Q: What does Boltzmann equation in PET-MAD, on a structure that the potential relaxed and DFT didn't give for LuSF (space group No. 129) (temperature: 300)?
A: The average lattice thermal conductivity at 300 K from the Boltzmann transport equation with a machine-learned potential is 4.68 W m⁻¹ K⁻¹, the highest principal lattice thermal conductivity at 300 K from the Peierls–Boltzmann equation with a machine-learned force field is 5.28 W m⁻¹ K⁻¹, the lattice contribution to the thermal conductivity at 300 K, minimized over direction (Boltzmann equation, ML interatomic potential) is 3.49 W m⁻¹ K⁻¹, the max/min LTC anisotropy at 300 K (MLIP-BTE) is 1.51, the isotropic average of κl at 300 K in the absence of isotopic disorder (MLFF-based Boltzmann transport calculation) is 4.69 W m⁻¹ K⁻¹ and the mean frequency-normalised phonon linewidth at 300 K from MLIP-based Boltzmann transport is 2.8 %.

Q: What does r²SCAN+D4 give for As2S3 (space group No. 5)?
A: The net magnetic moment μ is 0.00 Bohr magnetons per atom.

Task: estimate the the Bethe-Salpeter equation (on r²SCAN's bands) result for Li2VOF5 (space group No. 44).
Answer: first bright exciton's total oscillator strength 0.12 per nm³, exciton singlet–triplet splitting 341.1 meV, lowest singlet exciton binding energy from the Bethe–Salpeter equation 4.167 eV and splitting between the lowest singlet and the lowest bright exciton 1360 meV

Q: What does r2SCAN meta-GGA give for LiSr3Pd2H9 (space group No. 123)?
A: The V/N is 11.2 Å3/atom.

Q: What does DFT (PBE) give for TlGeClF2 (space group No. 11)?
A: The Fröhlich αe is 7.20, the Fröhlich hole–LO-phonon coupling constant α is 9.93, the high-frequency relative permittivity used in polaron modelling is 3.19, the static relative permittivity εs entering the polaron model is 14.3 and the mean LO-phonon energy ELO is 19 meV.

Task: estimate the r²SCAN+rVV10 result for Pb2SnBrF5 (space group No. 99).
Answer: E_f -2.31 eV per atom

Q: What does r2SCAN meta-GGA give for Zr3GeO8 (space group I-42m)?
A: The V/N is 11.0 Å3/atom.
Experiment gives Zr3GeO8 (I-42m) a volume of 10.91 Å³/atom (diffraction).

Q: What does r²SCAN+rVV10 give for RbNaTe (space group No. 189)?
A: The calculated density is 3.64 g/cm³, the formation energy with respect to competing phases is 47 meV/atom and the cohesive energy per atom is 2.65 eV per atom.

Q: What does r2SCAN meta-GGA give for Li4Cu2NiO5 (space group C2/m)?
A: The calculated density is 4.61 g/cm³, the formation energy with respect to competing phases is 82 meV/atom and the cohesive energy per atom is 4.14 eV per atom.

Task: estimate the r2SCAN meta-GGA result for RbCON (space group R-3c).
Answer: E_f -1.11 eV per atom

Task: estimate the phonons alone in PBEsol, at 300 K result for AlB2 (space group P6/mmm).
Answer: electronic mean free path ℓ at T = 300 K 28.9 nm

Task: estimate the r2SCAN meta-GGA result for LiNi3N (space group No. 221).
Answer: calculated density 6.38 g/cm³, formation energy with respect to competing phases 33 meV/atom, cohesive energy per atom 4.21 eV per atom and DOS at the Fermi level 0.56 per eV per atom

Task: estimate the r2SCAN meta-GGA result for LaBi3O4S2 (space group No. 6).
Answer: E_f -1.64 eV per atom

Q: What does r²SCAN with independent particles and G0W0's gap, at long wavelengths give for SnS (space group No. 62)?
A: The long-wavelength birefringence in the independent-particle approximation is 0.314 and the zero-frequency IPA refractive index n(0) is 3.77.
Experiment gives SnS (Pnma) a refractive index of 3.6 (single crystal, doped, infrared reflectivity).

Q: What does r2SCAN meta-GGA give for KPd2Se3 (space group No. 164)?
A: The calculated density is 5.24 g/cm³, the formation energy with respect to competing phases is 5 meV/atom and the cohesive energy per atom is 3.47 eV per atom.

Q: What does DFT (PBE) give for Ti3Mo (space group No. 225)?
A: The calculated density is 6.00 g/cm³, the formation energy with respect to competing phases is 51 meV/atom, the cohesive energy per atom is 5.53 eV per atom and the DOS at the Fermi level is 1.76 per eV per atom.

Q: What does r2SCAN meta-GGA give for ThCr2Si2-type SrCo2Si2?
A: The E_f is -0.46 eV per atom.

Q: What does r2SCAN meta-GGA give for FeSi (space group No. 221)?
A: The calculated density is 6.87 g/cm³, the cohesive energy per atom is 4.94 eV per atom and the DOS at the Fermi level is 0.129 per eV per atom.
Experiment gives FeSi (P213) a density of 6.1 g/cm³ (300 K).

Task: estimate the r2SCAN meta-GGA result for Ba3Co(CN)3 (space group No. 176).
Answer: V/N 20.6 Å3/atom

Task: estimate the r2SCAN meta-GGA result for ZrNb3C4 (space group No. 221).
Answer: V/N 11.7 Å3/atom

Task: estimate the r2SCAN meta-GGA result for Na2BaZrS4 (space group No. 122).
Answer: V/N 26.1 Å3/atom

Q: What does r2SCAN meta-GGA give for alpha-BaZr(PO4)2?
A: The G-modulus is 36 GPa and the elastic modulus (E) is 90 GPa.

Task: estimate the r2SCAN meta-GGA result for SrMgAl2 (space group No. 63).
Answer: calculated density 2.59 g/cm³, formation energy with respect to competing phases 29 meV/atom, cohesive energy per atom 2.87 eV per atom and DOS at the Fermi level 0.46 per eV per atom

Q: What does PBEsol, at 300 K with vibrations give for L12 ScAl3 (space group No. 221)?
A: The atomic volume at 300 K with phonon contributions (PBEsol) is 17.12 Å3/atom.

Task: estimate the r2SCAN meta-GGA result for LiCaAl (space group No. 74).
Answer: width of the spectral range with hyperbolic behavior 0.00 eV, C* 9, L* colour parameter 86, red–green coordinate a* -2, b* color value (+ yellow, − blue) 9 and lowest plasma energy ħω_p over all polarisations 3.71 eV

Q: What does r2SCAN meta-GGA give for MgNiPdSn2 (space group No. 156)?
A: The net magnetic moment μ is 0.00 Bohr magnetons per atom.

Task: estimate the DFT (PBE) result for LaLuHg2 (space group No. 123).
Answer: V/N 27.0 Å3/atom

Task: estimate the DFT (PBEsol) result for Sc2RhO2 (space group No. 139).
Answer: theoretical energy gap 0.00 eV

Task: estimate the HSE06 hybrid DFT result for scheelite-type ScVO4 (space group I41/a).
Answer: theoretical smallest valence-to-conduction band separation at the same k-point 3.98 eV
In the lab, ScVO4 (I41/amd) shows an optical gap of 3.49 eV (77 K, lowest band of the luminescence excitation spectrum).

Q: What does r²SCAN+rVV10 give for Th2Se4SCl (space group Pmm2)?
A: The calculated density is 6.45 g/cm³, the formation energy with respect to competing phases is 131 meV/atom, the cohesive energy per atom is 5.19 eV per atom and the DOS at the Fermi level is 0.08 per eV per atom.

Q: What does r2SCAN meta-GGA give for K2Zn3O4 (space group No. 15)?
A: The calculated density is 4.30 g/cm³, the formation energy with respect to competing phases is -17 meV/atom and the cohesive energy per atom is 3.53 eV per atom.

Q: What does r2SCAN meta-GGA give for VSiN3 (space group No. 9)?
A: The calculated density is 2.97 g/cm³, the formation energy with respect to competing phases is 266 meV/atom and the cohesive energy per atom is 5.62 eV per atom.